Formula, Space group, Case, experimental value, Method, Mean atomic volume [Å³/atom]
BaSrTi2O6, "P4/mmm, no. 123", -, -, LDA, 11.9
1T-PtSe2, "P-3m1, no. 164", -, volume 20.18 Å³/atom (diffraction), optB88-vdW, 21.3
CuGaO2, "P4mm, no. 99", -, CuGaO2 (R-3m): volume 11.32 Å³/atom (diffraction), PBE+D3(BJ), 12.1
Mn3PO4F3, "R3, no. 146", -, -, PBE+U, 18.3
moissanite-6H (SiC), -, +1.2% isotropic strain within the (11-20) plane, "unstrained SiC (6-layer polytype, P63mc): volume 10.36 Å³/atom (diffraction)", GGA-PBEsol, 10.6
CsCl-type IrAl, -, pressurized to 4 GPa, -, GGA-PBE, 13.5
Ga2AlSb3, "Imm2, no. 44", -, -, PET-OMat-S (machine-learned potential), 30.1
TiPtSe2Te2, "Pm, no. 6", -, -, PBE+D3(BJ), 22.7
ordered HgS0.5Se0.5, "Cm, no. 8", -1.2% isotropic strain within the (001) plane, -, PET-OMAD-S (machine-learned potential), 26.8
PdNi, "Pmmn, no. 59", spins antiparallel between neighbouring (010) planes, -, LDA, 12.2
half-Heusler TbNiSb, -, -, volume 21.11 Å³/atom (diffraction), MACE-MPA-0 (machine-learned potential), 21.6
ordered Ga0.5Al0.5P, "P3m1, no. 156", -, -, PET-OMat-S (machine-learned potential), 20.9